crystal & space group & system & theory & remark & result & lab value \\
\hline
palladium(II) selenide & P63/mmc & - & SevenNet-l3i5 (machine-learned potential) & - & volume 19 Å³ per atom & PdSe (P42/mbc): volume 19.50 Å³/atom (153 K, diffraction) \\
BaCaZn2Ge2(11-20) surface & P-3m1 & slab thickness = 4.3 Å & PBEsol & doubtful & work function 3.0 eV & - \\
Pt5AgZn6(010) surface & Cmmm & slab thickness = 6.0 Å & WC & doubtful: it includes the strain energy of another functional's geometry & surface energy 2.0 J/m² & - \\
LuAlLa6O2 & Pmma & - & MACE-MPA-0 (machine-learned potential) & - & elastic Debye temperature 245.5 K & - \\
HfSiO4 & I41/amd & Na substituting for Hf, 1 in 6 & PET-OMat-S (machine-learned potential) & - & substitution energy 12.7 eV & - \\
RbBiF6 & R-3 & (11-20) surface, 11.7 Å film & r2SCAN & - & electron affinity 6.3 eV & - \\
B20 manganese monosilicide & - & - & PBEsol & - & lattice constant a 4.471 Å; density 6.172 g/cm³; mean distance to the nearest neighbour 2.259 Å; mean distance from Si to its 13 nearest neighbours 2.567 Å & a = 4.56 Å (cubic), density 5.9 g/cm³ (given as specific gravity) \\
ScBi2AlO6 & P21/c & Cd substituting for Bi, 1 in 8 & r2SCAN & - & calculated widest gap near the Fermi level 3.387 eV; calculated gap between filled and empty levels 0.000 eV & - \\
PtCdAg3 & Cm & - & WC & doubtful: it includes the strain energy of another functional's geometry & energy of mixing from PtAg4 and PtCd4 in the I4/m structure -51.86 meV/atom & - \\
Ni6Zn8Ga & R-3 & - & r2SCAN+rVV10 & - & calculated band gap 0.0 eV & - \\
Cs2TlCl5 & I4mm & (100) surface, 7.7 Å film & PBEsol & - & calculated smallest direct gap 2.560 eV & - \\
Ca2PtSi & R3m & - & r2SCAN & - & density of states within about 0.4 eV of the Fermi level 0.616 states/eV per atom & - \\